When PbSnO3 (lead metastannate) in Amm2 is calculated with MACE-MPA-0 (machine-learned potential), the lowest optical phonon at the zone centre (negative if imaginary) is -59.22 cm⁻¹.

When ordered Sn0.75Si0.25 in P3m1 (under biaxial strain of -3% in the (0001) plane, other dimensions fixed) is calculated with PBE+D3, the calculated band gap is 0.0 eV.

We ran PET-OMAD-S (machine-learned potential) on TaSrP2I in Ima2 (remark: without LO-TO splitting) and found that its highest zone-center phonon frequency is 499 cm-1.

When InGaSb2 in P3m1 (-1.5% uniaxial strain along [1-100]) is calculated with PBE (remark: without LO-TO splitting), the highest zone-center phonon frequency is 196 cm-1.

We ran PBE on an ultrathin sheet of SnGeRhVS6 and found that its formation energy is -0.4 eV/atom.

We ran PBE on Pb2ZrTiO6 in I4/m and found that its volume is 13 Å³/atom.

When Si3Ge2Sn in P3m1 (uniaxial strain ε = +2% along [1-100]) is calculated with SCAN, the density of states within about 0.2 eV of the Fermi level is 0.046 states/eV per atom.

We ran PBE on Cs4ZnCl6 (cesium zinc chloride) in Im-3m (uniaxial strain ε = +1.5% along [001]) and found that its calculated smallest direct gap is 4.109 eV.

We ran LDA on Sc2S2Se in I-4m2 and found that its lattice constant a is 3.774 Å, its lattice constant c is 16.01 Å, its density is 3.394 g/cm³ and its mean distance to the nearest neighbour is 2.476 Å.

When C (carbon) in Fd-3m (-1.5% biaxial strain parallel to (001)) is calculated with GW (G0W0@PBE), the calculated smallest direct gap is 7.276 eV. Experiment gives unstrained C (diamond, Fd-3m) a smallest direct gap of 7.3 eV (Γ25'v to Γ15c).

When MoWSeTe3 in P3m1 is calculated with GW (G0W0@LDA) (remark: doubtful), the calculated band gap is 0.9 eV.

We ran r2SCAN on elpasolite cesium lithium lanthanum chloride (+1.5% [001]/[110] shear strain) and found that its lowest optical phonon at the zone centre (negative if imaginary) is 23.74 cm⁻¹, its mean electronic relative permittivity is 2.777 and its long-wavelength refractive index (mean over directions) is 1.666.

We ran LAK on alpha-Zn3P2 in P42/nmc and found that its calculated smallest direct gap is 0.984 eV. In experiments on it, the band gap is 1.5 eV.

We ran LDA on Sr3HfMn2O9 in P4/mmm (remark: not the ground state) and found that its net magnetic moment is 0.4 μB/atom.

When rutile TiO2 in P42/mnm (+0.75% shear strain between [100] and [001]) is calculated with LDA, the calculated smallest direct gap is 1.775 eV. In the lab, unstrained TiO2 (rutile, P42/mnm) shows a smallest direct gap of 3.2 eV.

We ran GW (G0W0@PBE) on hexagonal diamond elemental silicon in P6_3/mmc and found that its calculated band gap is 1.0 eV. Experiment gives it a band gap of 1.2 eV (4-layer polytype, optical transmission).